Calculated properties

TiTaRe₃ (space group Fmm2, No. 42) was studied in MACE-MPA-0 (machine-learned potential), where its volume equals 15.6 A^3/atom.
Within PBEsol+SOC, Mn₅Au₇ (space group C2/m, No. 12) is found to have a density of states within about 0.4 eV of the Fermi energy of 0.598 states/eV per atom, a largest local spin magnetic moment μ_spin of 3.910 Bohr magnetons and a highest atom-resolved orbital moment m_L in absolute value of 0.035 Bohr magnetons.
Cd2Hg2S2SeTe (space group Amm2) was studied in LDA, where its volume equals 27.3 A^3/atom.
ordered Cs₁.₅Na₁.₅Sb (space group P3m1, No. 156) was studied in MACE-MPA-0 (machine-learned potential), where its E_f equals -0.39 eV atom⁻¹.
Within r2SCAN, MnCo₃ (space group P6₃/mmc, No. 194) (+1% isotropic strain within the (0001) plane) is found to have a net magnetization of 2.25 μ_B/atom. Experiment gives unstrained Co0.75Mn0.25 (alloy, Fm-3m) a saturation moment per atom of 0.5 μB (magnetisation).
P₄SeO₇ (space group P-1, No. 2) was studied in rev-vdW-DF2, where its lattice parameter along the a axis equals 6.715 angstrom, its b lattice parameter equals 7.147 angstrom, its c-axis length equals 8.163 angstrom, its density ρ equals 2.784 g/cm^3, its average nearest-neighbor distance equals 1.631 angstrom and its smallest first-neighbour distance of oxygen equals 1.464 angstrom.
Within LDA (VWN), FeCo2In (space group P4/mmm) is found to have a net magnetization of 1.25 μ_B/atom.
ScPbIO₆ (space group P312, No. 149) was studied in mBJ, where its R(589 nm) equals 9.943 %, its 589 nm refractive index equals 1.921, its Im(ñ) at 589 nm equals 0.000, its 193 nm refractive index equals 2.335 and its Im(ñ) at 193 nm equals 0.648.
PtPdNiGa (space group Pmmm, No. 47) was studied in r2SCAN (remark: doubtful: two programs disagree under PBEsol), where its 193 nm refractive index equals 1.639.
Within r2SCAN, CsPbI₃ (space group Cmcm, No. 63) (-0.8% isotropic strain within the (001) plane) is found to have a lattice parameter along the a axis of 4.744 angstrom, a b lattice parameter of 15.72 angstrom, a c-axis length of 12.48 angstrom, a density ρ of 5.146 g/cm^3, an average nearest-neighbor distance of 3.372 angstrom and a smallest first-neighbour distance of cesium of 3.886 angstrom.
Within r²SCAN+D3(BJ), WS₂ (space group P-6m2, No. 187) is found to have a theoretical minimum direct energy gap of 1.950 eV. In the lab, WS2 (phase not stated) shows a smallest direct gap of 1.93 eV (single crystal, 5 K, exciton transition at K point, optical absorption).
TaMo₂BC (space group Pmc2₁, No. 26) was studied in PBEsol, where its E_f equals -0.14 eV atom⁻¹.
rock-salt AlN was studied in HSE06, where its theoretical electronic band gap equals 6.09 eV. When AlN (2H, P63mc) is measured, the band gap is 6.2 eV (direct).
Within HSE06, Rb₂MnBr₄ (space group I4/mmm, No. 139) (remark: not the ground state) is found to have a theoretical electronic band gap of 3.63 eV.
cubic antiperovskite Ba₃SnO (uniaxial strain ε = +1.5% along [001]) was studied in WC, where its E(ε) − E(0) equals 1.491 meV per atom and its uniaxial normal stress (compression negative) equals 0.988 GPa.
NbAlF₅ (space group Immm, No. 71) was studied in PBEsol (remark: doubtful: a missing or small moment may come from starting with too little spin, or none), where its density of states within about 0.2 eV of the Fermi energy equals 0.953 states/eV per atom.
Within r2SCAN, AuCd2AlTe4 (space group I-42m) is found to have a B_0 of 47 GPa.
Within HSE06, MgSc₅Ni₃Au₃ (space group Imm2, No. 44) is found to have a density of states within about 0.4 eV of the Fermi energy of 0.486 states/eV per atom.
Within PET-MAD-S 1.6 (machine-learned potential), ZnS (space group P63mc) is found to have a volume of 19.6 A^3/atom. Experimentally, it has a volume of 19.78 Å³/atom (16-layer polytype, diffraction).
TaTiSn₂Se₈ (space group C2/m, No. 12) was studied in PET-OMat-S (machine-learned potential) (remark: without LO-TO splitting), where its highest phonon wavenumber at q = 0 (without LO–TO splitting) equals 238 cm^-1.
Within rVV10+U, LaMnSbO₆ (space group P312, No. 149) is found to have a modulus of rigidity (Hill average) of 56.15 GPa, an E_Hill of 147.8 GPa, a single-crystal elastic constant C11 of 240.5 GPa, a single-crystal elastic constant C12 of 112.4 GPa, a single-crystal elastic constant C13 of 90.50 GPa and a single-crystal elastic constant C33 of 167.1 GPa.
C₂Cl₆Se (space group P2₁/m, No. 11) (pressurized to 3 GPa) was studied in r²SCAN+D3(BJ), where its volume equals 21.3 A^3/atom.
Within PET-OMat-S (machine-learned potential), PtNiGeSi (space group P4mm, No. 99) is found to have a minimum optical phonon frequency ω_min at the Γ point (imaginary modes negative) of 114.7 cm^-1.
Within r²SCAN+D3(BJ), ZrNiAs (space group Cmcm, No. 63) (-0.8% isotropic strain within the (001) plane) is found to have a first-shell As bond distance (max.) of 2.212 angstrom and an out-of-plane strain normal to (001) of 1.151 %.